Simulation summary

According to DFT-LDA, a neutral niobium-on-aluminum antisite (Nb_Al) in rhombohedral Nb2V3Al [R-3m] (24-atom supercell) has a density of states within about 0.4 eV of the Fermi level of 1.058 states/eV per atom. At the r2SCAN meta-GGA level, a (010) film of RbCo3O6 (about 13 Å thick (on the ordered crystal's own axes), with Ir for the outermost Co) shows a net magnetic moment of 0.2 μB/atom. According to N12, a neutral sulfur vacancy (V_S) (site 2 of 5) in a sheet of Sn4GeS5Se5 (30-atom supercell) (remark: doubtful) has an ionization energy of 5.9 eV. At the DFT (PBEsol) level, the (001) surface of PdTeI [P42/mmc] (5.6 Å film) shows a surface energy of 0.3 J/m2. According to SevenNet-l3i5 (machine-learned potential), tetragonal Ti2V2Ir [I4/mmm] has a volume of 15 Å³/atom. At the DFT (PBEsol) level, Sr2CoVO6 [Fm-3m] shows a formation energy of -2.4 eV/atom. At the DFT (PBEsol) level, tetragonal RbSrCl3 [P4/mbm] shows a formation energy of -2.3 eV/atom. According to DD-RSH-CAM, Ag3PS4 [Pmn21] has a calculated widest gap near the Fermi level of 2.636 eV and a calculated gap between filled and empty levels of 2.636 eV. When it is measured, the optical gap is 2.43 eV (at room temperature, by diffuse reflectance). According to DFT (PBEsol), substitutional silicon on the germanium site (Si_Ge) in hexagonal Ti4AlGeC2 [P-6m2] (1 of 4 replaced) has a density of states within about 0.4 eV of the Fermi level of 0.393 states/eV per atom. At the HSE06 hybrid DFT level, rhombohedral LiSnAs(10-11) surface [R-3m] (7.2-Å-thick slab) shows an electron affinity of 3.1 eV. According to r2SCAN+SOC, cubic Au2Al(110) surface [Fm-3m] (12.7-Å-thick slab) (remark: doubtful) has a density of states within about 0.2 eV of the Fermi level of 0.382 states/eV per atom. At the AM05+SOC level, Mg substituting for W in scheelite-type BaWO4 [I41/a] (25% Mg) shows a net spin moment of the cell of 3.999 μB, a largest spin moment on one atom of 0.749 μB and a largest orbital moment on one atom, in size of 0.005 μB.